crystal & symmetry & measured & functional & incompressibility [GPa] \\
\hline
Be3Sc2O9B2 & P3, #143 & - & r²SCAN & 162 \\
cubic ZrCaF6 & - & bulk modulus 37 GPa (300 K) & r²SCAN & 61 \\
SnPO4 & C2, #5 & - & r2SCAN+rVV10 & 38 \\
Al2NiFe & P4/mmm, #123 & - & r²SCAN & 133 \\